[PET-OMat-S (machine-learned potential)] orthorhombic ZrW₂TaSi₈ (space group C222): Voigt–Reuss–Hill shear modulus = 117.8 GPa, VRH-averaged elastic modulus E = 289.5 GPa, ν_VRH = 0.229, isotropic aggregate V_P = 6.393 km/s, speed of sound (shear waves, polycrystal) = 3.788 km/s, elastic Debye temperature θ_D = 511.3 K
[PBE] paraelectric lithium metaniobate (remark: doubtful: it includes the strain energy of another functional's geometry): heat of formation = -2.56 eV per atom [experiment: LiNbO3 (hexagonal, R3c): formation enthalpy -1365.2 kJ/mol (298 K)]
[MACE-MPA-0 (machine-learned potential)] tetragonal Ba₃HfPb₂O₉ (space group P4/mmm): volume per atom = 15.9 Å³ per atom
[PBE] L10 FePt (space group P4/mmm): bulk modulus = 204 GPa [experiment: FePt (L1_0 tetragonal, P4/mmm): bulk modulus 231 GPa (300 K, high-pressure synchrotron powder XRD)]
[MS2] tetragonal CuGe₂Zn₃O₆ (space group P4mm), at 1.5 GPa: computed band gap E_g = 0.00 eV
[r²SCAN] O3-sodium chromium oxide (space group R3̄m): maximum spin magnetic moment on a single atom = 2.890 Bohr magnetons
[LDA] orthorhombic CuGaAsCl (space group I2₁2₁2₁): heat of formation = -0.31 eV per atom
[PBEsol] tetragonal tin(II) selenide (space group P4₂/mmc), on the lattice of PtSe: computed band gap E_g = 0.00 eV [experiment: unstrained SnSe (orthorhombic GeS type, Pnma): band gap 0.9 eV]
[PET-MAD-S 1.6+D3(BJ) (machine-learned potential)] monoclinic In₃PAsSb (space group Cm): Voigt–Reuss–Hill shear modulus = 24.31 GPa, VRH-averaged elastic modulus E = 63.64 GPa
[PBEsol] rhombohedral RuScAl₂O₆ (space group R3): heat of formation = -2.52 eV per atom
[PBEsol] ZnSc2S4 (space group Fd-3m): computed band gap E_g = 0.38 eV [experiment: optical gap 2.1 eV (at 300 K, by optical measurement)]
[r²SCAN] orthorhombic In₂Ga₄AlSb₇ (space group Imm2): harmonic mean of the directional hole effective masses = 0.078 m_e